Computed values

With DFT (LDA), we obtain for In2NAs (P-4m2, #115) a volume of 20.8 Å³ per atom. With DFT-PBEsol, we obtain for GaAlP2 (P3m1, #156) a volume of 20.3 Å³ per atom. Calculations on Mo2C (Pbcn) (-0.5% biaxial strain in the (001) plane) with MACE-MPA-0 (machine-learned potential) yield a volume of 12.3 Å³ per atom. With WC, we obtain for hcp Ru (P63/mmc) (at 8 GPa) a volume of 13.2 Å³ per atom. Experiment gives Ru (P63/mmc) at ambient pressure a volume of 13.55 Å³/atom (diffraction). With DFT-PBE, we obtain for CdZn4S4Se (R3m, #160) a volume of 21.9 Å³ per atom. Calculations on Ru4GeSi (P-6m2) with MACE-MPA-0 (machine-learned potential) yield a volume of 13.7 Å³ per atom. Calculations on HfZr3S8 (Amm2) with DFT-PBEsol yield a volume of 19.9 Å³ per atom. Calculations on strontium zirconium oxide (Imma, #74) (ε_biax = -2.4% in the (001) plane) with rigid-ion Morse (force field) yield a volume of 13.7 Å³ per atom. Measurements on unstrained SrZrO3 (Pnma) find a volume of 13.79 Å³/atom (diffraction). With DFT-PBEsol, we obtain for CuSbF4 (Cmmm, #65) (8 GPa) a volume of 13.4 Å³ per atom. Calculations on Zn4SSe2Te (P3m1, #156) with DFT (LDA) yield a volume of 22.7 Å³ per atom. Calculations on SiSb2O7 (P63/m, #176) with DFT-r2SCAN yield a volume of 14.5 Å³ per atom. Calculations on ScPb2TaO6 (Pmm2, #25) with DFT-PBE yield a volume of 14.2 Å³ per atom. Calculations on CsTlTiBr6 (P3m1) with PET-MAD-S 1.6 (machine-learned potential) yield a volume of 33.6 Å³ per atom. With PET-MAD-S 1.6 (machine-learned potential), we obtain for Hf3WO8 (Cmmm, #65) a volume of 12.3 Å³ per atom. With PET-MAD-S 1.6 (machine-learned potential), we obtain for GaAlNP (R3m, #160) (2 GPa) a volume of 15.2 Å³ per atom. Calculations on MnFePtPd (Cmmm) (-1% biaxial strain in the (001) plane) with SevenNet-0 (machine-learned potential) (remark: doubtful: it relaxed to a cell whose proportions differ from the given one's by over 8%) yield a volume of 12.8 Å³ per atom. With GFN1-xTB (tight binding), we obtain for SiGe (Ama2) (+1.6% uniaxial strain along [100]) a volume of 23.3 Å³ per atom. Calculations on trigonal barium silicide (ε_biax = -3% in the (0001) plane) with DFT-PBE yield a volume of 24.6 Å³ per atom. When unstrained BaSi2 (P-3m1) is measured, the volume is 25.20 Å³/atom (diffraction). With SevenNet-l3i5 (machine-learned potential), we obtain for HfTi3VN5 (R3m, #160) a volume of 9.8 Å³ per atom. Calculations on SnSi3O8 (C2/m) with DFT-r2SCAN yield a volume of 8.8 Å³ per atom. With PET-OMat-S (machine-learned potential), we obtain for In4SbAs3 (P3m1) a volume of 31.4 Å³ per atom. Calculations on ZrTiC2 (Pmmn, #59) with DFT-PBEsol yield a volume of 11.3 Å³ per atom. Calculations on MnHfO3 (R-3, #148) with SevenNet-l3i5 (machine-learned potential) yield a volume of 12.5 Å³ per atom. Calculations on Al3P2As (P-3m1, #164) with PET-OMAD-S (machine-learned potential) yield a volume of 16.6 Å³ per atom. Calculations on InGa3Sb4 (Amm2, #38) with DFT-PBEsol yield a volume of 30.1 Å³ per atom. With PET-OMAD-S (machine-learned potential), we obtain for wurtzite indium monophosphide a volume of 25.4 Å³ per atom. In experiments on InP (F-43m), the volume is 25.27 Å³/atom (diffraction). With LAK, we obtain for elemental antimony (Pm-3m, #221) (1 GPa) a volume of 30.9 Å³ per atom. When Sb (Pm-3m) at ambient pressure is measured, the volume is 31.55 Å³/atom (diffraction). Calculations on InGa2AlSe6 (R3, #146) (ε_biax = -0.8% in the (0001) plane) with DFT-PBEsol yield a volume of 21.8 Å³ per atom. With DFT-PBEsol, we obtain for silicon(IV) oxide (P6222, #180) (ε_biax = -2.4% in the (0001) plane) a volume of 13.5 Å³ per atom. Measurements on unstrained SiO2 (P6222) find a volume of 13.23 Å³/atom (diffraction). With DFT-r2SCAN, we obtain for B1 gallium mononitride a volume of 9.4 Å³ per atom. Experiment gives GaN (P63mc) a volume of 11.52 Å³/atom (diffraction). With DFT (LDA), we obtain for Ag4ClI3 (P3m1, #156) a volume of 27.9 Å³ per atom. With DFT-PBE, we obtain for BaSrRu2O6 (Fm-3m, #225) (7.5 GPa) a volume of 12.3 Å³ per atom.